Compound & Space group & System & observed & Theory & Remark & Result \\
\hline
AlO4Ta & P2/c & - & - & HSE06 & - & calculated smallest direct gap 5.473 eV \\
LiIrTe2 & P-3m1 & - & - & HSE06 & - & calculated smallest direct gap 1.050 eV \\
CaZn2Ga2N4 & Cm & - & - & DD-PBE0+SOC & - & calculated smallest direct gap 2.172 eV \\
Na3HF2 & Immm & - & - & N12-SX & - & calculated smallest direct gap 7.018 eV \\
FO3SSb & P2_1/m & - & - & evGW@r²SCAN & - & calculated smallest direct gap 6.654 eV \\
Mg2AgInSe4 & I-42m & at 1 GPa & - & HSE06 & - & calculated smallest direct gap 2.251 eV \\
CaMgS2 & P4/mmm & - & - & LC-ωPBE & - & calculated smallest direct gap 8.301 eV \\
Al2GaN3 & P3m1 & at 3 GPa & Al2GaN3 (alloy, P63mc): band gap 4.87 eV (film, optical transmittance and reflectance) & r²SCAN0 & - & calculated smallest direct gap 5.526 eV \\
CMgO3 & P321 & -1% uniaxial strain along [0001] & - & GW (G0W0 from r²SCAN) & - & calculated smallest direct gap 8.610 eV \\
ZrMnCoGe & F-43m & -1.5% biaxial strain in the (001) plane & - & HSE06 & - & calculated smallest direct gap 1.513 eV; energy relative to the unstrained cell 7.846 meV/atom; mean in-plane stress, positive in tension -6.368 GPa \\
Sc2InAlN4 & P2/m & - & - & DSH & - & calculated smallest direct gap 3.045 eV \\
BaO3Zr & I4/mcm & -3% biaxial strain in the (001) plane & unstrained BaO3Zr (cubic perovskite, Pm-3m): smallest direct gap 5.3 eV (Gamma-Gamma) & HSE06 & - & calculated smallest direct gap 5.072 eV \\
AlAs2Ga3Sb2 & R3m & - & - & HSE12s+SOC & doubtful: the gap is so narrow that the bands may be crossed or inverted & calculated smallest direct gap 0.137 eV \\
Ga3N7Sc4 & R3m & on the lattice of Sc4In3N7 & - & HSE06 & - & calculated smallest direct gap 2.349 eV \\
CsInCl2 & R-3m & on the lattice of CsInBr2 & - & M06-SX & - & calculated smallest direct gap 4.248 eV \\
Ag2BGaO4 & I-4 & - & - & mBJ & - & calculated smallest direct gap 2.219 eV \\
Al2InN3 & P3m1 & +1% uniaxial strain along [0001] & - & HSE06 & - & calculated smallest direct gap 2.222 eV \\
AuCsMgTe2 & Cmme & - & - & TASK & - & calculated smallest direct gap 3.642 eV \\
Al5P3Sb2 & R3m & - & - & GW (G0W0 from HSE06) & - & calculated smallest direct gap 1.431 eV \\
BGa3P3Sb & Amm2 & - & - & HSEsol+SOC & - & calculated smallest direct gap 1.368 eV \\
MgSe3Zn2 & I-4m2 & -3% biaxial strain in the (001) plane, other dimensions held & - & RS-DDH & - & calculated smallest direct gap 3.087 eV \\
BaNb2O6 & C2/m & -1.6% uniaxial strain along [001] & unstrained BaNb2O6 (C2221): band gap 3.77 eV (powder, diffuse reflectance) & rev-vdW-DF2 & - & calculated smallest direct gap 3.579 eV \\
rhombohedral BiFeO3 & R3c & -2% biaxial strain in the (0001) plane & BiFeO3 (R3c): ordered moment 3.9 μB (for Fe, give or take 0.2, including the spin that spreads onto neighbouring oxygen, at 5 K, by inelastic neutron scattering, on a single crystal) & PBEsol0 & - & calculated smallest direct gap 4.391 eV; largest spin moment on one atom 4.024 μB; energy relative to the unstrained cell 10.83 meV/atom; mean in-plane stress, positive in tension -7.283 GPa \\
AgCl & P6_3/mmc & - & AgCl (Fm-3m): smallest direct gap 5.15 eV (single crystal, direct transition at zone centre) & LDA & - & calculated smallest direct gap 1.167 eV \\